Formula	Space group	System	Theory	Remark	Result	measured
Ni	Im-3m	-	PBE	-	density of states N(E) averaged over approximately EF ± 0.2 eV 1.744 states/eV per atom; Fermi velocity averaged over the Fermi surface 2.524 10⁵ m/s; DOS spin polarization near EF -72.30 %; maximum local spin moment 0.602 μ_B	Ni (Fm-3m): ordered moment 0.62 μB (for Ni, neutron scattering)
Al3Co4Fe	P4/mmm	-	r2SCAN	-	density of states N(E) averaged over approximately EF ± 0.2 eV 0.391 states/eV per atom; DOS spin polarization near EF 18.31 %; maximum local spin moment 2.988 μ_B	-
Co2FeTe4	C2/m	-	WC	-	density of states N(E) averaged over approximately EF ± 0.2 eV 0.706 states/eV per atom; DOS spin polarization near EF -14.45 %; maximum local spin moment 1.227 μ_B	-
AlCr3GaMn	P4mm	-	PBEsol	-	density of states N(E) averaged over approximately EF ± 0.2 eV 0.689 states/eV per atom	-
HfTe2	-	ultrathin sheet, isotropic in-plane strain of +2%	PBE	doubtful	density of states N(E) averaged over approximately EF ± 0.2 eV 0.160 states/eV per atom	-
Fe2GaP	P21	+4.5% biaxial strain in the (001) plane	r²SCAN+rVV10	-	density of states N(E) averaged over approximately EF ± 0.2 eV 0.603 states/eV per atom; DOS spin polarization near EF -31.69 %; maximum local spin moment 1.625 μ_B	-
GeNi4Si3	Pm	+1% axial strain in the [100] direction	LDA	-	density of states N(E) averaged over approximately EF ± 0.2 eV 0.269 states/eV per atom; strain energy Es 0.608 meV atom⁻¹; uniaxial stress (tension positive) 1.897 GPa	-
NdSi2Zn2	I4/mmm	in the unit cell of NdNi2Si2	PBEsol	-	density of states N(E) averaged over approximately EF ± 0.2 eV 1.348 states/eV per atom; DOS spin polarization near EF 79.23 %; maximum local spin moment 3.095 μ_B	-
O4VW	Cmmm	-	PBEsol	not the ground state	density of states N(E) averaged over approximately EF ± 0.2 eV 0.550 states/eV per atom; DOS spin polarization near EF 16.61 %; maximum local spin moment 1.305 μ_B	-
fluorite-type CrH2	-	-	PBE	not the ground state	density of states N(E) averaged over approximately EF ± 0.2 eV 0.492 states/eV per atom; Fermi velocity averaged over the Fermi surface 3.613 10⁵ m/s; DOS spin polarization near EF 22.82 %	-
AgAlTe2	Amm2	-	PBE+D3(BJ)	-	density of states N(E) averaged over approximately EF ± 0.2 eV 0.240 states/eV per atom; Fermi velocity averaged over the Fermi surface 9.098 10⁵ m/s	-
Ga2PSb	R3m	-1% (0001) biaxial strain	revTPSS	-	density of states N(E) averaged over approximately EF ± 0.2 eV 0.029 states/eV per atom; strain energy Es 2.062 meV atom⁻¹; avg. in-plane stress (+ = tension) -1.362 GPa	-
Ag2Al3Cu2	I4mm	+0.5% (001) biaxial strain	r2SCAN	-	density of states N(E) averaged over approximately EF ± 0.2 eV 0.193 states/eV per atom; strain energy Es 0.217 meV atom⁻¹; avg. in-plane stress (+ = tension) 0.494 GPa	-
Hf6BSnSi	P-6	on the lattice of Ti6BSnSi	PBEsol	-	density of states N(E) averaged over approximately EF ± 0.2 eV 0.609 states/eV per atom	-
CoMoSi4	R-3m	1.5 GPa	r2SCAN	-	density of states N(E) averaged over approximately EF ± 0.2 eV 0.345 states/eV per atom	-
NiPtSi4Ti2	Pm	+0.5% (010) biaxial strain	PW91	-	density of states N(E) averaged over approximately EF ± 0.2 eV 0.605 states/eV per atom	-
MnTe	P63/mmc	at 1 GPa	PBE	doubtful	density of states N(E) averaged over approximately EF ± 0.2 eV 0.368 states/eV per atom	-
InPPd5	P4/mmm	-	PBEsol	-	density of states N(E) averaged over approximately EF ± 0.2 eV 0.161 states/eV per atom	-
Co7Pd	Fmmm	-	rev-vdW-DF2	-	density of states N(E) averaged over approximately EF ± 0.2 eV 1.130 states/eV per atom; DOS spin polarization near EF -73.68 %; maximum local spin moment 1.662 μ_B	-
Ag3Li	P6_3/mmc	-	PBE	doubtful	density of states N(E) averaged over approximately EF ± 0.2 eV 0.312 states/eV per atom	-
Co3FeMnNi3	P-4m2	-	vdW-DF2	-	density of states N(E) averaged over approximately EF ± 0.2 eV 1.042 states/eV per atom; DOS spin polarization near EF -59.02 %; maximum local spin moment 3.311 μ_B	-
Gd2PbPd2	P4/mbm	-	PBEsol	-	density of states N(E) averaged over approximately EF ± 0.2 eV 0.613 states/eV per atom; DOS spin polarization near EF 3.95 %; maximum local spin moment 6.796 μ_B	-
Hg4S3Se	R-3m	1.5 GPa	PBE	-	density of states N(E) averaged over approximately EF ± 0.2 eV 0.456 states/eV per atom	-
AlMoGeN	P-6m2	at 1.5 GPa	LAK	-	density of states N(E) averaged over approximately EF ± 0.2 eV 0.450 states/eV per atom	-